| Compound | Symmetry | System | Theory | Remark | Result | measured |
|---|---|---|---|---|---|---|
| GaIn3P2Sb2 | No. 25 | - | r2SCAN meta-GGA | - | mean atomic volume 28.7 Å³ per atom | - |
| C3NbTa5 | No. 156 | - | r2SCAN-L | - | N(E) within ~0.2 eV of EF 0.254 states/eV per atom | - |
| Mg3SSe2 | No. 71 | - | HISS | - | theoretical Eg 3.40 eV | - |
| Cr2W | No. 69 | - | r2SCAN meta-GGA | - | unit cell dimension a 4.186 Å; b 4.191 Å; c lattice constant 8.860 Å; ρ_calc 12.30 g cm⁻³; average distance from each atom to its closest neighbor 2.536 Å; mean interatomic distance between chromium and its 14 nearest neighbouring atoms 2.729 Å | - |
| Al2Cu3Ta | No. 123 | - | r2SCAN meta-GGA | - | ρ_calc 8.770 g cm⁻³; average distance from each atom to its closest neighbor 2.548 Å; unit cell dimension a 2.901 Å; c lattice constant 9.576 Å; average distance from the Cu site to the atoms in its nearest-neighbour shell 2.728 Å | - |
| ReRh2 | No. 63 | (010)-plane biaxial strain: +2% | DFT (PBEsol) | - | N(E) within ~0.2 eV of EF 0.670 states/eV per atom; strain energy 22.27 meV/atom; average in-plane stress (σxx + σyy)/2 (tensile > 0) 12.47 GPa | - |
| MgSe4W | No. 13 | - | DFT (PBEsol) | - | formation enthalpy -0.42 eV/atom | - |
| GaIn3Sb4 | No. 121 | - | DFT (PBEsol) | without LO-TO splitting | highest-frequency Γ mode without LO–TO splitting 203 1/cm | - |
| CGe2Si5 | No. 121 | - | GFN1-xTB (tight binding) | - | theoretical Eg 0.48 eV | - |
| Cd4Zn2Se2Te3S | P1 | +2% biaxial strain in the (100) plane | r2SCAN meta-GGA | - | mean atomic volume 29.7 Å³ per atom | - |
| AlGeNi5 | No. 123 | - | TM | - | theoretical Eg 0.00 eV | - |
| Ni5Ta | No. 189 | uniaxial ε_[0001] = -4.5%, ε⊥ = 0 | HSE06 hybrid DFT | without LO-TO splitting | highest-frequency Γ mode without LO–TO splitting 350 1/cm | - |
| As2In5P2Sb | No. 44 | - | DFT-LDA | - | mean atomic volume 27.4 Å³ per atom | - |
| SrY2O4 (strontium yttrium oxide) | No. 62 | - | AK13 | - | theoretical Eg 4.89 eV | band gap 6.1 eV (vacuum-ultraviolet reflectance) |
| Ga3Hf2Ni | No. 166 | - | LAK | - | N(E) within ~0.2 eV of EF 0.653 states/eV per atom | - |
| Au4GaHf | No. 65 | - | rMS-RPBEl | - | theoretical Eg 0.00 eV | - |